Simulation summary

1. Sc-Hf-Ti-In compound Sc4HfTiIn6 [I4/mmm, #139]: AM05+SOC DOS within ~0.4 eV of EF 0.916 states/eV per atom, largest atomic spin magnetic moment 0.000 Bohr magnetons
2. BaZn2SiSn [I4mm]: DFT (r2SCAN) ρ_calc 5.966 g cm⁻³, mean nearest-neighbour distance 2.793 angstrom, length of lattice vector a 4.646 angstrom, c lattice constant 10.70 angstrom, ⟨d⟩ from the Si site to its 5 NNs 2.626 angstrom
3. MgYCuAsP [Cm, #8]: DFT-PBEsol compression modulus 73 GPa
4. rhombohedral BN, P = 3 GPa: r²SCAN-L calculated minimum direct band gap 4.976 eV [experiment: BN (hexagonal (layered), P63/mmc): smallest direct gap 6.42 eV (film, 300 K, photocurrent excitation spectroscopy)]
5. Mo-Ir-Rh compound Mo2IrRh [P4/mmm, #123], +2.4% equibiaxial strain in (001), other strain components zero: DFT-PBEsol softest optical mode frequency at q = 0 (negative if unstable) 106.7 cm^-1
6. GaAl3P2As2 [Amm2, #38], P = 6 GPa: hybrid DFT (HSE06) calculated band gap 1.8 eV
7. HfIrCuSn [I-4m2]: DFT-PBEsol (remark: without LO-TO splitting) highest phonon wavenumber at q = 0 (without LO–TO splitting) 168 cm^-1
8. Cs2KMoCl6 (cesium potassium molybdenum chloride) [Fm-3m, #225]: DFT-PBEsol largest atomic spin magnetic moment 2.117 Bohr magnetons